{"formula": "Co3Pd3In2Bi2", "sg": "Pmm2", "xc": "revPBE", "magnetic moment [μB/atom]": 0.27}
{"formula": "rhombohedral Sc2YInO6", "sg": "R3", "case": "biaxial ε_∥ = +1%, (0001) plane", "xc": "DFT (LDA)", "energy relative to the unstrained cell [meV/atom]": 2.424, "mean in-plane stress, positive in tension [GPa]": 3.470}
{"formula": "Nb3Ge", "sg": "Pm-3m", "xc": "PET-MAD-S 1.6 (machine-learned potential)", "volume [Å³/atom]": 17.2, "experiment": "Nb3Ge (Pm-3n): volume 17.25 Å³/atom (diffraction)"}
{"formula": "In3AlSb2P2", "sg": "Amm2", "xc": "DFT-PBE", "remark": "without LO-TO splitting", "highest zone-center phonon [cm-1]": 339}
{"formula": "rhombohedral Ga5P2As3", "sg": "R3m", "xc": "HSEsol", "calculated band gap [eV]": 1.71, "experiment": "GaAs0.6P0.4 (alloy, F-43m): band gap 1.91 eV (300 K)"}
{"formula": "beta-tin elemental silicon", "case": "(001) in-plane biaxial strain of +2%, no out-of-plane cell relaxation", "xc": "GFN1-xTB (tight binding)", "lowest optical phonon at the zone centre (negative if imaginary) [cm⁻¹]": 129.4}
{"formula": "cubic mercurous oxide (Hg2O)", "sg": "Pn-3m", "xc": "DFT-r2SCAN", "volume [Å³/atom]": 23.1}
{"formula": "monoclinic WMoN3F3", "sg": "Cm", "xc": "DFT-PBEsol", "lattice constant a [Å]": 7.775, "lattice constant b [Å]": 7.947, "lattice constant c [Å]": 3.941, "density [g/cm³]": 5.167, "mean distance to the nearest neighbour [Å]": 1.844, "β of the conventional cell [°]": 90.66}
{"formula": "CoF2", "sg": "P42/mnm", "case": "-1.2% biaxial strain in the (001) plane", "xc": "PBE+U", "calculated smallest direct gap [eV]": 3.889}
{"formula": "VZr2N3", "sg": "P-3m1", "xc": "DFT-PBEsol", "remark": "doubtful", "volume [Å³/atom]": 10.7}
{"formula": "Ga4Se3Te3", "sg": "C2", "case": "on the lattice of Sc4Se3Te3", "xc": "DFT-PBE", "density of states within about 0.2 eV of the Fermi level [states/eV per atom]": 0.368}
{"formula": "trigonal Ga6P5As", "sg": "P3m1", "xc": "PW91", "remark": "doubtful: it includes the strain energy of another functional's geometry", "formation energy [eV/atom]": -0.39}